First-principles data

At the AM05 level, Ga$_{3}$In$_{5}$P$_{8}$ in C2 shows a volume per atom of 22.9 Å³ per atom.
Experimentally, unstrained SrFCl (P4/nmm) has a volume of 19.74 Å³/atom (diffraction). At the PBE level, PbFCl-type SrFCl (-2.4% biaxial strain in the (001) plane) shows a volume per atom of 20.2 Å³ per atom.
At the BLYP level, NbLi$_{2}$Se$_{2}$ in P$\bar{4}$m2 shows a volume per atom of 22.0 Å³ per atom.
According to PET-OMAD-S (machine-learned potential), WTiZrSi$_{6}$ in P2 (+1.5% biaxial strain in the (001) plane) has a volume per atom of 14.7 Å³ per atom.
Experimentally, WO3 (P21/c) has a volume of 13.22 Å³/atom (diffraction). At the PBE level, WO3 in Pm-3m shows a volume per atom of 14.0 Å³ per atom.
According to PBE, CoTiSi in Pnma has a volume per atom of 13.1 Å³ per atom.
At the PET-MAD-S 1.6 (machine-learned potential) level, NbMoN2 in P-3m1 shows a volume per atom of 10.4 Å³ per atom.
According to PBE, SrBaH4 in P4/mmm has a volume per atom of 19.0 Å³ per atom.
In experiments on GeS (Pnma), the volume is 20.54 Å³/atom (diffraction). At the LDA level, GeS (germanium(II) sulfide) in R3m shows a volume per atom of 18.9 Å³ per atom.
According to PET-OMAD-S (machine-learned potential), Y$_{2}$Sc$_{5}$N$_{7}$ in C2/m has a volume per atom of 12.1 Å³ per atom.
In experiments on MnPd (P4/mmm), the volume is 14.84 Å³/atom (diffraction). At the PET-OMat-S (machine-learned potential) level, MnPd in P4/mmm (remark: doubtful: it relaxed to a cell whose proportions differ from the given one's by over 8%) shows a volume per atom of 15.2 Å³ per atom.
At the PBEsol level, AlInN$_{2}$ in R3m (at 6 GPa) shows a volume per atom of 12.5 Å³ per atom.
When unstrained VOCl (Pmmn) is measured, the volume is 16.44 Å³/atom (diffraction). At the rev-vdW-DF2 level, VOCl (vanadium(III) oxide chloride) in Pmmn (-2.4% biaxial strain in the (001) plane) shows a volume per atom of 15.8 Å³ per atom.
According to revPBE, Al$_{3}$GaZn$_{2}$ in Pmmm (at 3 GPa) has a volume per atom of 18.3 Å³ per atom.
According to r2SCAN, MoWSe$_{6}$ in P4/mmm has a volume per atom of 29.7 Å³ per atom.
According to MACE-MPA-0 (machine-learned potential), ScSbO3 in R-3 (remark: doubtful: it relaxed to a cell whose proportions differ from the given one's by over 8%) has a volume per atom of 15.3 Å³ per atom.
When unstrained Si (Fd-3m) is measured, the volume is 20.02 Å³/atom (298 K, diffraction). At the PBEsol level, Si (elemental silicon) in C2/m (+1.6% biaxial strain in the (001) plane) shows a volume per atom of 21.3 Å³ per atom.
At the LDA level, PbFe$_{2}$SrO$_{6}$ in P4/mmm (at 8 GPa) shows a volume per atom of 10.2 Å³ per atom.
At the LAK level, ZnMg$_{3}$O$_{4}$ in P4/mmm shows a volume per atom of 9.5 Å³ per atom.
According to PBEsol, H$_{2}$MnFeO$_{4}$ in Pmc2$_{1}$ (at 6 GPa) has a volume per atom of 7.6 Å³ per atom.
According to PBE+D3, ZnCdTe$_{2}$ in P3m1 has a volume per atom of 31.3 Å³ per atom.
According to PBE, RuNi2Cd in Fm-3m has a volume per atom of 13.9 Å³ per atom.
According to PET-OMat-S (machine-learned potential), NiPtGe$_{2}$ in Pmc2$_{1}$ has a volume per atom of 15.2 Å³ per atom.
According to PBE, HfNbTi2O8 in Pmmm has a volume per atom of 11.6 Å³ per atom.